DFT results

- Al3N6Sc2Y in C2/m, (001)-plane biaxial strain: +2%, cell clamped out of plane: r2SCAN meta-GGA harmonic average of the effective mass of holes over crystal directions 0.476 m0
- GeMoSi3Ti3 in Pm, (001)-plane biaxial strain: +3%, cell clamped out of plane: GGA-PBE DOS within ~0.2 eV of EF 0.714 states/eV per atom, ΔE vs. the undeformed cell 28.62 meV per atom, avg. in-plane stress (+ = tension) 9.415 GPa
- Pb3Se4Sn2Te in I4mm: GGA-PBE (remark: doubtful: it includes the strain energy of another functional's geometry) ΔEf -0.46 eV per atom
- cerussite (CO3Pb) in Pnma: GGA-PBEsol cell volume per atom 13.3 A^3/atom [experiment: volume = 13.54 Å³/atom (diffraction)]
- Bh CoPt in P-6m2: optB86b-vdW ΔEf -0.01 eV per atom [experiment: CoPt (P4/mmm): formation enthalpy = -25 kJ/mol (thermochemical compilation)]
- LaLuO6Ti2 in I-42m: GGA-PBEsol cell volume per atom 11.4 A^3/atom
- AsOsP in Pmn21: HSE06@PBE theoretical minimum direct band gap 1.714 eV
- Hf3Si3N8 in Pm: GGA-PBE (remark: doubtful: it includes the strain energy of another functional's geometry) ΔEf -1.15 eV per atom
- GeHf2N4 in Pm: HSE06@PBE theoretical band gap Eg 2.71 eV
- C6Si5Sn in P3m1, -1% [0001] uniaxial strain: PET-OMat-S (machine-learned potential) cell volume per atom 11.3 A^3/atom
- In3AlGa2N6 in P31m: r2SCAN meta-GGA conduction-band effective mass 0.12 m0
- InNbSe2Te2 in P-6m2: r²SCAN+D3(BJ) cell volume per atom 25.6 A^3/atom